* hcp titanium: DFT-PBEsol elastic constant C13 82.10 GPa, elastic constant C33 199.6 GPa, elastic constant C44 41.80 GPa, Poisson's ratio (Voigt–Reuss–Hill average) 0.332, longitudinal acoustic velocity (polycrystalline average) 6.123 km/s, isotropic aggregate VS 3.072 km/s; vs experiment: C13 = 69 GPa (hcp alpha, single crystal, ultrasonic), C33 = 180.7 GPa (α, hexagonal close-packed, single crystal, 298 K, adiabatic), C44 = 46.5 GPa (α (hcp), single crystal, 298 K), Poisson's ratio = 0.34 (>99% pure), longitudinal speed of sound = 6071 m/s, transverse speed of sound = 3092 m/s (hcp, polycrystal)
* SnNiAg₂ in Fm-3m: MS2 average volume per atom 16 A^3/atom
* Mo₃WHf₂N₆ in P3m1, +1.6% uniaxial strain along [0001]: DFT-r2SCAN average volume per atom 11 A^3/atom
* Al₂PAs in R3m, -0.75% uniaxial strain along [11-20]: HSE06@PBE calculated minimum direct band gap 2.880 eV
* InRbCs₂F₆ in Fm-3m, -4.5% uniaxial strain along [111]: DFT-r2SCAN calculated energy gap 6.4 eV
* Ni₂NH in P-4m2, on the lattice of Ni2NF: revTPSS density of states within about 0.2 eV of the Fermi energy 0.437 states/eV per atom, average Fermi velocity 2.035 10⁵ m/s
* SnFePb₂O₆ in P4/mmm: MACE-MPA-0 (machine-learned potential) frequency of the lowest Γ-point optical mode (negative values denote imaginary frequencies) -115.8 cm-1
* Pt₄GeSi₃ in Pmn2₁: revPBE (remark: doubtful: it includes the strain energy of another functional's geometry) E_form -0.6 eV atom⁻¹